First-principles data

Q: What does PBEsol give for F6 Pb1 Ti1 (Fm3̄m) (constrained to the CaTiF₆ lattice)?
A: The calculated VBM–CBM gap is 2.9 eV.

Q: What does PBEsol give for F2 La1 Te2 Y1 (P2/m)?
A: The calculated VBM–CBM gap is 0.5 eV.

Task: estimate the HSE06 result for Fr2 Na2 Se1 Te1 (Imma).
Answer: calculated VBM–CBM gap 2.4 eV

Task: estimate the HISS result for Bi6 Mg4 O13 (Amm2).
Answer: calculated VBM–CBM gap 3.6 eV

Q: What does LDA give for Al2 Ga1 P3 (P3m1) (+2% [0001] uniaxial strain)?
A: The calculated VBM–CBM gap is 1.3 eV.

Q: What does r2SCAN give for As1 Bi1 P1 Sb1 Ti4 (P2/m) (biaxially strained by -3% in the (001) plane)?
A: The calculated VBM–CBM gap is 0.0 eV.

Q: What does PBEsol+DMFT give for palladium (Fm3̄m) (biaxially strained by -0.8% in the (110) plane)?
A: The calculated VBM–CBM gap is 0.0 eV.
When unstrained Pd (Fm-3m) is measured, the band gap is 0 eV (a metal, no gap).

Q: What does HSE06 give for ZnSiN2 (R-3m) (+1% uniaxial strain along [0001])?
A: The calculated VBM–CBM gap is 3.7 eV.

Task: estimate the LDA result for As1 Ga1 In1 P1 (P222₁).
Answer: calculated VBM–CBM gap 0.4 eV

Task: estimate the HSE06 result for As1 Ga1 In2 Sb2 (P4̄m2).
Answer: calculated VBM–CBM gap 0.2 eV

Q: What does HSE06 give for tantalum pentoxide (Cmmm)?
A: The calculated VBM–CBM gap is 3.7 eV.
Experiment gives Ta2O5 (Amm2) a band gap of 4.0 eV (powder, diffuse reflectance).

Task: estimate the HSEsol result for Ag3 Au1 In2 Y6 (I4mm).
Answer: calculated VBM–CBM gap 0.0 eV